DFT results

formula	symmetry	system	functional	remark	result	measured
B2 AuMg	Pm-3m	-	HSE12+SOC	-	cell volume per atom 18 A^3/atom	volume = 17.48 Å³/atom (diffraction)
ZrCdAg2Te4	I-42m	-	PET-OMat-S (machine-learned potential)	-	incompressibility 38 GPa	-
SrSi2	Pnma	-	PBEsol	-	cell volume per atom 25 A^3/atom	SrSi2 (P4332): volume = 23.26 Å³/atom (diffraction)
Sc3C2	R-3m	-	AM05	-	electronic density of states near the Fermi level (within about 0.2 eV) 0.350 states/eV per atom; direction-averaged Drude plasma frequency 1.912 eV; ab-plane unscreened plasma frequency 2.337 eV; c-axis Drude plasma frequency 0.221 eV; bulk resistivity × MFP, directional mean 38.87 10⁻¹⁶ Ω m²; basal-plane ρλ 26.05 10⁻¹⁶ Ω m²	-
Nb4W	I4/m	-0.75% biaxial strain in the (001) plane	MACE-MPA-0 (machine-learned potential)	-	minimum optical phonon frequency ω_min at the Γ point (imaginary modes negative) 131.9 1/cm	-
SnCuZr2	P4/mmm	in the Ti2CuSn lattice	LAK	-	electronic density of states near the Fermi level (within about 0.2 eV) 0.750 states/eV per atom	-
CuPt-ordered AlInP2	R3m	under biaxial strain of -1% in the (0001) plane	r2SCAN	-	strain energy per atom 2.492 meV/atom; avg. in-plane stress (+ = tension) -1.750 GPa	-
Ga3InSb2As2	R3m	-	HSE06	-	enthalpy of formation -0.3 eV/atom	-
ZnCd2MgTe4	I-4	-	PBEsol	without LO-TO splitting	ω_max(Γ) 254 1/cm	-
HfCaSb2	R3m	-	AM05	without LO-TO splitting	ω_max(Γ) 192 1/cm	-
TiHfN2O	I4mm	-	SCAN+rVV10	doubtful	harmonic mean of the directional hole effective masses 0.541 m_e	-
Mn3Ga	Fm-3m	-	HSE06	-	net magnetic moment μ 1.0 μB/atom	Mn3Ga (cubic D0_3, Fm-3m): saturation moment per atom = 0.133 μB (film, 300 K, on V-buffered MgO, possible atomic disorder)
Nb2Pd3	Immm	-3% uniaxial strain along [010]	r2SCAN	without LO-TO splitting	ω_max(Γ) 213 1/cm	-
Cu2AgFrSe2	C2/m	-	r2SCAN+D3(BJ)-ATM	-	ε_s 7	-
Hf2Bi	I4/mmm	-	r2SCAN	-	electronic density of states near the Fermi level (within about 0.2 eV) 0.772 states/eV per atom	-
LaTi3	P-6m2	-	r2SCAN+SOC	-	cell volume per atom 21 A^3/atom	-
Zn2LaGe2	P-3m1	-	optB88-vdW	-	calculated VBM–CBM gap 0.0 eV	-
Sn2ZrSr2BaO9	P3m1	-	G0W0+BSE	-	RI at 589 nm (incl. excitons) 2.064	-
Nb2Ca3O8	C2/m	-	MACE-MPA-0 (machine-learned potential)	-	enthalpy of formation -3.0 eV/atom	-
GaRhEu	P4/nmm	-	r2SCAN	-	minimum optical phonon frequency ω_min at the Γ point (imaginary modes negative) 76.85 1/cm	-
AlGaCaSe2S2	P21	-	r2SCAN	doubtful: two programs disagree under PBEsol	minimum first-shell coordination distance d_min of Ga 2.272 Å	-
WNb2Zr3N6	P3m1	-	BLYP	-	electronic density of states near the Fermi level (within about 0.4 eV) 0.359 states/eV per atom	-
NiHfSrAs2	I-4m2	-	HSE06	-	minimum optical phonon frequency ω_min at the Γ point (imaginary modes negative) 76.52 1/cm	-
Bi2BaS2O4	C2	-	r2SCAN	-	conduction-band effective mass 0.35 m_e	-